Simulation summary

Within HISS, In_Nb× in tetragonal Nb₂In (I4/mmm) (27-atom cell) is found to have a N(E) within ~0.4 eV of E_F of 0.479 states/eV per atom.
Bi_Ta in beta-ditantalum nitride (1 in 18) was studied in TM, where its N(E) within ~0.4 eV of E_F equals 0.402 states/eV per atom.
tetragonal Co₅BSi₂ (I4/mcm) was studied in r²SCAN, where its N(E) within ~0.4 eV of E_F equals 0.533 states/eV per atom, its spin polarisation of the electronic states near the Fermi level equals -50.02 % and its max. atomic spin moment m_s equals 1.459 Bohr magnetons.
The (110) face of tetragonal ordered Mg₀.₅Hg₀.₅Se (I-42d) (4.2 Å film) was studied in TASK, where its ionization energy equals 6.1 eV.
Within vdW-DF3-opt1, Au_Ti in L12 TiPd₃ (1 in 8) (remark: doubtful) is found to have a N(E) within ~0.4 eV of E_F of 0.441 states/eV per atom.
Within GGA-PBEsol, Sc_La in rhombohedral LaBi₂AlO₆ (R3) (1 in 4) is found to have a cell length a of 5.769 Å, a c of 14.37 Å, an avg. dopant–NN distance (6 neighbors) of 2.155 Å and a per-atom volume change ΔV/V_0 of -2.672 %.
Within r²SCAN, Co_Zn in LiNbO3-type zinc metagermanate (R3c) (1 in 8) is found to have a substitutional energy of 1.0 eV.
Within HSE06, a (11-20)-oriented film of palladium diselenide (about 8 Å thick, with Pt for the outermost Pd) is found to have a N(E) within ~0.2 eV of E_F of 0.520 states/eV per atom.
Within r²SCAN, Bi_As in orthorhombic silver thioarsenate (Pmn2₁) (1 in 4) is found to have a cell length a of 7.919 Å, a b lattice parameter of 7.020 Å, a c of 6.675 Å, an avg. dopant–NN distance (4 neighbors) of 2.497 Å and a per-atom volume change ΔV/V_0 of 2.566 %.
Within GGA-PBEsol, In substituting for Sb in Y5Sb3 (P63/mcm) (1 in 12) is found to have a substitutional energy of 1.4 eV.
Experiment gives undoped LiNbO3 (R3c) a band gap of 4.09 eV (UV absorption edge). Si substituting for Li in ferroelectric LiNbO3 (R3c) (25% Si) was studied in r²SCAN, where its calculated largest E_g near the Fermi energy equals 3.233 eV and its calculated E_LUMO − E_HOMO equals 0.151 eV.
The (100) face of orthorhombic Ca₂CdSbBi (Cmc2₁) (7.0 Å film) was studied in r²SCAN, where its E_surf equals 0.8 J/m^2.
Within LDA, Sn_Ga in cubic MoMnFeGa (F-43m) (1 in 8) is found to have a N(E) within ~0.4 eV of E_F of 0.665 states/eV per atom.
Cu_Ga (site 3 of 5) in orthorhombic Ba₂Ga₇Sn (C222) (1 in 21) was studied in GGA-PBEsol, where its N(E) within ~0.4 eV of E_F equals 0.276 states/eV per atom.
Within r²SCAN, V_Sb× in orthorhombic Ag₂MnSbSe₄ (Pmn2₁) (32-atom cell) is found to have a N(E) within ~0.4 eV of E_F of 0.383 states/eV per atom, a spin polarisation of the electronic states near the Fermi level of 53.14 %, a net μ_spin per cell of 15.46 Bohr magnetons and a max. atomic spin moment m_s of 4.200 Bohr magnetons.
Within HSE06, Ba_Cd× in tetragonal Ba₂CdH₆ (I4/mmm) (36-atom cell, from the pure elements) (remark: doubtful: it includes the strain energy of another functional's geometry) is found to have a ΔE_f of 1.1 eV.
Within HSE06, V_N× (next to 3 Ge) in tetragonal ordered Sn₀.₅Ge₂.₅N₄ (I-4) (28-atom cell, from the pure elements) (remark: doubtful: it includes the strain energy of another functional's geometry) is found to have a ΔE_f of 2.9 eV.
The (100) face of orthorhombic CsAc₂F₇ (Cmmm) (11.6 Å film) was studied in HISS+SOC, where its EA equals 1.2 eV.
ZrTiSi (P4/nmm) was studied in GGA-PBEsol, where its lowest optical phonon frequency at Γ (imaginary shown as negative) equals 144.2 cm-1.
Within GGA-PBEsol, monoclinic Au₃Sn₄ (C2/m) is found to have a smallest interatomic separation of 2.754 Å.
Within DD-RSH-CAM, Srᵢ× in trigonal LiSrCrF₆ (P312) (27-atom cell) (remark: doubtful) is found to have a calculated largest E_g near the Fermi energy of 8.514 eV.
The (010) face of orthorhombic Ba₂SrPd (Immm) (9.1 Å film) was studied in PET-MAD-S 1.6 (machine-learned potential), where its E_surf equals 0.4 J/m^2.
Within PBEsol+D3(BJ), a neutral O interstitial in Hg2Zn3Se2Te3 (Cm) (30-atom cell, from the pure elements) (remark: doubtful: it includes the strain energy of another functional's geometry) is found to have a ΔE_f of -0.6 eV.
Within HSE06, tetragonal CaIn₂Te₄ (I422) is found to have an atomic volume of 34 Å³/atom.
The (010) surface of AgSn2Se3 (Immm) (11.4 Å film) was studied in r2SCAN-L, where its work function equals 4.3 eV.
Within HSE06, the (100) face of tetragonal NiAg₂Zn₅ (I4/mmm) (6.0 Å film) (remark: doubtful) is found to have a N(E) within ~0.2 eV of E_F of 0.309 states/eV per atom.
Within GGA-PBEsol, the (100) face of tetragonal Mg₂ScCu (I4/mmm) (8.9 Å film) is found to have a N(E) within ~0.2 eV of E_F of 0.795 states/eV per atom.
Ca_Pt× (site 3 of 4) in tetragonal Ca₂HfPt₇P₃ (I-4m2) (26-atom cell, from the pure elements) was studied in r²SCAN, where its ΔE_f equals 1.7 eV.
The (100) face of tetragonal Mg₂Ag₂In (P4/mbm) (11.3 Å film) was studied in GGA-PBEsol (remark: doubtful), where its N(E) within ~0.2 eV of E_F equals 0.334 states/eV per atom.
Fe_Ti in ilmenite nickel titanate (R-3) (1 in 8) was studied in GAM (remark: not the ground state), where its net μ_spin per cell equals 20.07 Bohr magnetons and its max. atomic spin moment m_s equals 3.665 Bohr magnetons.
The (010) surface of Ru3CuAl8 (Immm) (8.3 Å film) was studied in r2SCAN+SOC (remark: doubtful: it includes the strain energy of another functional's geometry), where its E_surf equals 1.7 J/m^2.
Se substituting for S (site 2 of 2) in a sheet of W3MoS4Te4 (1 in 12) was studied in HSE06, where its EA equals 3.6 eV.